Computed values

W₃VS₈ (space group P6̄m2, hexagonal) / BEEF-vdW / electronic DOS in a window of about ±0.4 eV centered on the Fermi energy 0.140 states/eV per atom / spin polarization near the Fermi level -36.24 % / largest on-site spin moment 0.902 μB
Zr₂Nb₃CrN₆ (space group P3m1, trigonal) / OFR2 / electronic DOS in a window of about ±0.4 eV centered on the Fermi energy 0.404 states/eV per atom / spin polarization near the Fermi level -5.79 % / largest on-site spin moment 2.283 μB
PuRuB₄ (space group Cmmm, orthorhombic), +3% uniaxial strain along [010] / r²SCAN (remark: not the ground state) / electronic DOS in a window of about ±0.4 eV centered on the Fermi energy 0.405 states/eV per atom / spin polarization near the Fermi level 50.84 % / largest on-site spin moment 4.729 μB / strain energy E_s 12.41 meV/atom / σ_uniaxial (tensile > 0) 12.92 GPa
ScGe₃BiTe₆ (space group R3m, rhombohedral), at 4 GPa / DFT-LDA (remark: doubtful: the average over energy may be far from the value at the Fermi level itself, and can even change the other way) / electronic DOS in a window of about ±0.4 eV centered on the Fermi energy 0.273 states/eV per atom
TiIn₃C₃ (space group P6₃/mmc, hexagonal), on the lattice of ScIn3C3 / GGA-PBEsol / electronic DOS in a window of about ±0.4 eV centered on the Fermi energy 0.423 states/eV per atom / spin polarization near the Fermi level 44.30 % / shear modulus (VRH average) 31.88 GPa / Hill-averaged Young's modulus 86.92 GPa / elastic stiffness constant C11 174.8 GPa / elastic stiffness constant C12 135.0 GPa
Ti₃C₂O (space group C2/m, monoclinic) / GGA-PBEsol / electronic DOS in a window of about ±0.4 eV centered on the Fermi energy 0.339 states/eV per atom / shear modulus (VRH average) 174.5 GPa / Hill-averaged Young's modulus 425.7 GPa / Hill-averaged Poisson ratio 0.220 / speed of sound (longitudinal, polycrystalline) 9.678 km/s / S-wave velocity of the polycrystalline material 5.799 km/s
Mn₂Ru₂PtNi₃ (space group C2/m, monoclinic), on the lattice of Mn2Fe2PtNi3 / GGA-PBEsol / electronic DOS in a window of about ±0.4 eV centered on the Fermi energy 1.070 states/eV per atom / largest on-site spin moment 3.006 μB
Nb₄WCr₃N₄ (space group Amm2, orthorhombic), +1% uniaxial strain along [100], other dimensions held / GGA-PBEsol / electronic DOS in a window of about ±0.4 eV centered on the Fermi energy 0.385 states/eV per atom / strain energy E_s 2.007 meV/atom / σ_uniaxial (tensile > 0) 5.597 GPa
VSi2C3 (space group Cmc21), Cmc21 order with 44% unlike pairs / GGA-PBEsol / electronic DOS in a window of about ±0.4 eV centered on the Fermi energy 0.413 states/eV per atom / spin polarization near the Fermi level 40.50 % / largest on-site spin moment 0.764 μB
LuSe2 (space group Pmmn) / BEEF-vdW / electronic DOS in a window of about ±0.4 eV centered on the Fermi energy 0.149 states/eV per atom
PtTeSe (space group P3̄m1, trigonal) / HSE / electronic DOS in a window of about ±0.4 eV centered on the Fermi energy 0.243 states/eV per atom
AlB2-type CrB₂, -0.5% uniaxial strain along [0001] / LAK / electronic DOS in a window of about ±0.4 eV centered on the Fermi energy 0.439 states/eV per atom / largest on-site spin moment 2.217 μB; vs measured: unstrained CrB2 (hexagonal C32 (AlB2-type), P6/mmm): ordered moment = 0.5 μB (single crystal, for Cr, neutron scattering)
Ti₂NbCo₈Al (space group Fmmm, orthorhombic) / r2SCAN-L / electronic DOS in a window of about ±0.4 eV centered on the Fermi energy 0.980 states/eV per atom
La₃Ni₂N₆ (space group I4/mmm, tetragonal), on the lattice of La3Ni2O6 / GGA-PBEsol / electronic DOS in a window of about ±0.4 eV centered on the Fermi energy 0.977 states/eV per atom
La₄AgS₇ (space group C2/m, monoclinic) / BEEF-vdW / electronic DOS in a window of about ±0.4 eV centered on the Fermi energy 0.066 states/eV per atom
Nb₃MoSe₂Te₆ (space group P3m1, trigonal) / rev-vdW-DF2 / electronic DOS in a window of about ±0.4 eV centered on the Fermi energy 0.684 states/eV per atom